First-principles data

We ran HSE on NiRuCu3 (Imm2) and found that its volume per atom is 11.9 Å³/atom.

We ran GGA-PBEsol on GaAu$_{2}$BSe$_{4}$ (Ama2, no. 40) and found that its volume per atom is 21.7 Å³/atom.

Measurements on unstrained NaBeAs (P63/mmc) find a volume of 18.85 Å³/atom (diffraction). We ran PET-OMAD-S (machine-learned potential) on NaBeAs (P63/mmc) (+1% biaxial strain in the (10-10) plane) and found that its volume per atom is 18.9 Å³/atom.

We ran GGA-PBEsol on BaGe$_{7}$P$_{12}$ (R$\bar{3}$, no. 148) (-2% isotropic strain within the (0001) plane) and found that its volume per atom is 20.5 Å³/atom.